First-principles data

With r²SCAN, quasi-harmonic to first order, we obtain for InAlB₂O₆ (space group #148) a r²SCAN linear thermal expansion coefficient αc at 300 K of 10.4 ppm/°C.
Calculations on Al₂SiO₅ (space group #59) with r²SCAN, quasi-harmonic to first order yield a r²SCAN linear thermal expansion coefficient αc at 300 K of 5.6 ppm/°C. In the lab, Al2SiO5 (Pnma) shows a linear thermal expansion coefficient of 2.1 10⁻⁶/K (single crystal, along c, 298 to 1273 K, single-crystal XRD of Winter and Ghose).